Computed values

rhombohedral Al2 Mg1 O6 Zr1 in R32, #155, at 1.5 gigapascals by DFT-PBEsol → calculated min. direct gap 3.673 eV
orthorhombic O4 Ti1 W1 in Cmmm, #65, +1.2% uniaxial deformation along [001] by DFT-PBE → mean atomic volume 11.1 Å3/atom
trigonal C1 N2 Ti3 in P-3m1, #164, under biaxial strain of +1.5% in the (11-20) plane by DFT-PBE → out-of-plane strain normal to (11-20) -0.817 %
fluorite-type MgF2 in Fm-3m by DFT-PBEsol (remark: without LO-TO splitting) → highest optical phonon frequency at Γ 393 cm^-1 [experimental value: MgF2 (P42/mnm): highest zone-centre phonon = 515 cm⁻¹ (polarized Raman scattering at room temperature)]
HfVN2 in Imm2 by DFT-PBEsol → mean atomic volume 10.2 Å3/atom
tetragonal barium iron niobate in I4/mmm, #139 by DFT-PBEsol (remark: doubtful) → relative energy vs. the P4/mmm ordering with 33% heteroatomic pairs -2.809 meV atom⁻¹
monoclinic Ge1 Ni3 Pt1 Si3 in Pm, #6, +2% uniaxial deformation along [100] by DFT-PBEsol → D(E) averaged from about 0.2 eV below to about 0.2 eV above EF 0.291 states/eV per atom, total energy per atom referenced to zero strain 2.879 meV atom⁻¹, uniaxial tensile stress (negative in compression) 3.455 GPa
trigonal Cd1 O2 Zn1 in P3m1, #156, under biaxial strain of -1.5% in the (0001) plane by PET-MAD-S 1.6 (machine-learned potential) → total energy per atom referenced to zero strain 2.893 meV atom⁻¹, half-trace of the in-plane stress tensor (compression negative) -2.281 GPa
monoclinic Re4 S5 Te3 in Pm, #6 by PBE+D3(BJ) → calculated VBM–CBM gap 0.00 eV
rhombohedral Ag1 H1 O6 V2 in R3, #146 by DFT-PBEsol → mean atomic volume 10.4 Å3/atom
BaMg2P2 in P-3m1, +2.4% biaxial strain in the (10-10) plane by GW (G0W0 from LDA) → calculated VBM–CBM gap 1.77 eV
Zn3STe2 in I4/mmm by DFT-PBEsol → mean atomic volume 21.0 Å3/atom
CoAl in P-6m2 by DFT-PBEsol → D(E) averaged from about 0.2 eV below to about 0.2 eV above EF 0.691 states/eV per atom, mean Fermi velocity ⟨vF⟩ 4.329 10⁵ m/s, spin polarisation of the electronic states near the Fermi level -10.68 %, largest single-site spin moment (m_max) 0.637 μ_B
orthorhombic Al4 As1 Sb3 in Cmmm, #65 by DFT-PBE (remark: doubtful: it includes the strain energy of another functional's geometry) → formation energy 0.17 eV per atom
cubic Ga4 P1 Sb3 in P-43m, #215, +1% equibiaxial strain in (001), other strain components zero by DFT-r2SCAN (remark: doubtful: the gap is so narrow that the bands may be crossed or inverted) → calculated min. direct gap 0.375 eV
rhombohedral Al1 O6 Pr2 Ti1 in R-3, #148, -1% uniaxial deformation along [0001] by DFT-r2SCAN → calculated VBM–CBM gap 0.00 eV
alpha-cobalt in P63/mmc, #194 by DFT-PBE → D(E) averaged from about 0.2 eV below to about 0.2 eV above EF 0.839 states/eV per atom, spin polarisation of the electronic states near the Fermi level -62.18 %, largest single-site spin moment (m_max) 1.656 μ_B [experimental value: ordered moment = 1.71 μB (powder, for Co)]
orthorhombic Ge1 Ni1 Pd1 Si1 in Pmn21, #31, under biaxial strain of +1.5% in the (001) plane by TPSS → D(E) averaged from about 0.2 eV below to about 0.2 eV above EF 0.258 states/eV per atom, total energy per atom referenced to zero strain 4.416 meV atom⁻¹, half-trace of the in-plane stress tensor (compression negative) 3.257 GPa
orthorhombic O4 Si1 Sn1 in Pmmm, #47, at 10 gigapascals by HSE06@PBE → calculated min. direct gap 4.218 eV
monoclinic S3 Se5 Sn3 Ti1 in Pm, #6, cell parameters taken from ZrSn3S3Se5 by DFT-HSE06 (remark: doubtful: the gap is so narrow that the bands may be crossed or inverted) → calculated min. direct gap 0.673 eV
ZnGeN2 in P3m1, +2.25% biaxial strain in the (0001) plane, other dimensions held by DFT-PBEsol → calculated VBM–CBM gap 0.00 eV [experimental value: unstrained ZnGeN2 (Pna21): band gap = 3.2 eV]
orthorhombic Mo1 Ru11 in Pmm2, #25, +3% strain along the [100] axis, no transverse cell relaxation by CHGNet 0.3.0 (machine-learned potential) → total energy per atom referenced to zero strain 13.78 meV atom⁻¹, uniaxial tensile stress (negative in compression) 9.713 GPa
cubic calcium disilicide in P4332, #212, cell parameters taken from SrSi2 by DFT-PBE → longitudinal wave speed cL in a polycrystal 5.349 km s⁻¹, speed of sound (shear waves, polycrystal) 2.666 km s⁻¹, Debye temperature from elastic constants 311.0 K
cubic germanium nitride in I-43d, #220, at 15 gigapascals by rSCAN → electron band mass 0.26 m_e